First-principles data

LDA gives P-gold(I) bromide (+2% strain along the [100] axis, no transverse cell relaxation) a strain-induced change in total energy of 1.049 meV/atom and a σ (uniaxial, tension positive) of 0.685 GPa.

optB86b-vdW predicts that TiSnS4 in P-3m1 has a calculated energy gap of 0.4 eV.

PBE gives rhombohedral Ag2TaNbO6 in R3, #146 ((0001)-plane biaxial strain: +3.6%) (remark: doubtful) a hole conductivity effective mass (directional harmonic mean) of 3.096 m_e.

r²SCAN predicts that HfSi3C4 in P3m1 (at 15 GPa) has a cell parameter a of 3.106 Å, a unit-cell parameter c of 20.87 Å, a ρ_calc of 5.921 g/cc, an average nearest-neighbor distance of 1.893 Å, a shortest C–X distance (X in the first shell) of 1.833 Å and a first-shell C bond distance (max.) of 2.125 Å.

MACE-MPA-0 (machine-learned potential) predicts that rhombohedral zinc selenide (ZnSe) in R3m, #160 ((0001)-plane biaxial strain: +0.5%) has a strain-induced change in total energy of 0.445 meV/atom and a mean in-plane normal stress in the tension-positive convention of 0.595 GPa.

PBE gives cubic iron monosilicide (FeSi) in P213, #198 (at the lattice parameters of RuSi) (remark: without LO-TO splitting) a highest optical phonon frequency at Γ of 339 cm-1. As measured, unstrained FeSi (cubic, P213) has a highest zone-centre phonon of 466 cm⁻¹ (single crystal, 20 K, infrared reflectivity with Kramers-Kronig analysis).

MACE-MPA-0 (machine-learned potential) predicts that trigonal copper gallium oxide (CuGaO2) in P3m1, #156 (under an applied pressure of 4 GPa) has a mean atomic volume of 12 Å^3/atom. In experiments on CuGaO2 (R-3m) at ambient pressure, the volume is 11.32 Å³/atom (diffraction).

PBEsol gives Pb3SnTi2O9 in Cm a conduction-band effective mass of 1.33 m_e.

PBE gives rhombohedral NiAgCu2 in R3m, #160 (+2% strain along the [0001] axis, no transverse cell relaxation) a D(E) averaged from about 0.2 eV below to about 0.2 eV above E_F of 0.587 states/eV per atom, a mean magnitude of the group velocity on the Fermi surface of 5.084 10⁵ m/s, a strain-induced change in total energy of 3.258 meV/atom and a σ (uniaxial, tension positive) of 4.013 GPa.

PBE predicts that tetragonal Ca2MgPbGe2 in P-4m2, #115 ((110)-plane biaxial strain: +1.2%) has a strain perpendicular to the (110) plane of -0.617 %.

r²SCAN predicts that tetragonal RuCuAl4 in P4/mmm, #123 has a mean atomic volume of 16 Å^3/atom.

PET-MAD-S 1.6 (machine-learned potential) predicts that MnP-type nickel monosilicide ((001)-plane biaxial strain: +2%) has a strain-induced change in total energy of 6.764 meV/atom and a mean in-plane normal stress in the tension-positive convention of 4.434 GPa.

PBEsol predicts that Ag2TlSe2 in I4/mmm has a D(E) averaged from about 0.2 eV below to about 0.2 eV above E_F of 0.665 states/eV per atom.

MACE-MPA-0 (machine-learned potential) gives rhombohedral In3AlSb4 in R3m, #160 a formation energy per atom of -0.1 eV per atom.

Stillinger-Weber (force field) predicts that wurtzite ZnS in P63mc (+2% biaxial strain in the (0001) plane) has a min. optical phonon freq. at Γ (imag. as negative) of 88.21 cm-1.

LDA predicts that rhombohedral BaHfCCl in R3m, #160 has a calculated energy gap of 0.0 eV.

PBEsol predicts that rock-salt ZrN in Fm-3m has a formation energy per atom of -2.0 eV per atom. Experiment gives it a formation enthalpy of -365.5 kJ/mol, or -1.894 eV/atom (B1).

PBE+D3(BJ) gives tetragonal lithium hydroxide (LiOH) in P4/nmm, #129 (uniaxial strain ε = -2.4% along [110]) a calculated energy gap of 4.4 eV.

PBEsol gives monoclinic SiGe in Cm, #8 a relative energy E_rel (reference: I212121 ordering) of 2.308 meV/atom.

PBE+D3(BJ) predicts that CuPt-ordered GaAlAs2 in R3m (+1.5% uniaxial strain along [1-100]) has a strain-induced change in total energy of 1.724 meV/atom and a σ (uniaxial, tension positive) of 1.628 GPa.

LDA gives hexagonal WMoSe2Te2 in P-6m2, #187 ((0001)-plane biaxial strain: +2.4%) a strain-induced change in total energy of 14.37 meV/atom and a mean in-plane normal stress in the tension-positive convention of 4.485 GPa.

r²SCAN gives tetragonal Ca2TiSnO6 in P4/mmm, #123 (at the lattice parameters of Pb2TiSnO6) (remark: doubtful) a hole conductivity effective mass (directional harmonic mean) of 1.226 m_e.

LDA predicts that monoclinic CrTaTe4 in P2/m, #10 (ferromagnetic configuration) (remark: doubtful: it includes the strain energy of another functional's geometry) has a formation energy per atom of -0.1 eV per atom.

PBEsol gives orthorhombic Mg2Zn3O5 in Imm2, #44 a first-shell O bond distance (max.) of 1.982 Å.

r²SCAN predicts that a 2D sheet of MoSSe (remark: doubtful) has a work function of 5.1 eV.

PBEsol predicts that trigonal Mn3PtCu2Sb3 in P3m1, #156 has a net magnetization of 1.4 μB/atom.

PBEsol predicts that tetragonal Ta3NbIr4 in I4/mmm, #139 has a mean atomic volume of 16 Å^3/atom.

PBE gives cubic LiMn2Se4 in Fd-3m, #227 a mean atomic volume of 21 Å^3/atom.

AM05 gives monoclinic AlB6N4As3 in Cm, #8 a formation energy per atom of -0.4 eV per atom.

SCAN gives tetragonal Pb2ZrHfO6 in I4mm, #107 (remark: doubtful: it includes the strain energy of another functional's geometry) a formation energy per atom of -2.8 eV per atom.

PBEsol predicts that Ga3PAs2 in Imm2 (on the lattice of In3PAs2) (remark: doubtful) has a polycrystalline shear modulus in the Voigt-Reuss-Hill approximation of 30.63 GPa, an isotropic Young's modulus in the Voigt–Reuss–Hill (VRH) scheme of 61.05 GPa, a ν (Hill average) of -0.004, a polycrystalline longitudinal sound velocity of 3.927 km s⁻¹, a polycrystalline shear wave velocity of 2.782 km s⁻¹ and a Debye temperature (elastic) of 298.3 K.

PBE gives m-hafnia a mean atomic volume of 12 Å^3/atom. Experiment gives it a volume of 11.53 Å³/atom (diffraction).